DFT results

ZrW2S2Se4 (space group C2) | HISS | calculated band gap 0.00 eV
KLiO (space group Cmce), +2.25% shear strain between [100] and [010] | r2SCAN meta-GGA | lowest optical phonon at the zone centre (negative if imaginary) 31.77 cm⁻¹ | mean electronic relative permittivity 2.836 | long-wavelength refractive index (mean over directions) 1.684
Ta2TiMo9 (space group Immm) | PET-OMat-S (machine-learned potential) | bulk modulus 229 GPa
Pd8TeS (space group P-4) | DFT (PBEsol) | lowest optical phonon at the zone centre (negative if imaginary) 63.26 cm⁻¹
BeC2 (space group P42/mnm) | r²SCAN+rVV10 (remark: doubtful: two programs disagree under rev-vdW-DF2) | lattice constant c 5.135 Å
La2Au4ZnGaIn2 (space group C222) | DFT (PBEsol) | density of states within about 0.2 eV of the Fermi level 0.566 states/eV per atom
KBiF6 (space group P312) | DFT (PBEsol) | density 3.631 g/cm³ | mean distance to the nearest neighbour 2.094 Å
Mg7S2Se3Te2 (space group R3m), +2% biaxial strain in the (0001) plane | DFT (PBEsol) | calculated smallest direct gap 1.399 eV
NiCu4 (space group I4/m) | DFT (PBEsol) | energy of formation 0.01 eV per atom
Cd3PBrI2 (space group Pm), on the lattice of Cd3PClI2 | DSH | calculated smallest direct gap 2.865 eV
Mo5Pt (space group Cmmm), on the lattice of V5Pt | DFT (PBEsol) (remark: without LO-TO splitting) | top optical phonon 321 cm⁻¹
hexagonal-diamond Ge (space group P63/mmc) | MACE-MPA-0+D3(BJ) (machine-learned potential) | volume 23.0 Å³ per atom [measured: Ge (Fd-3m): volume 22.63 Å³/atom (298 K, diffraction)]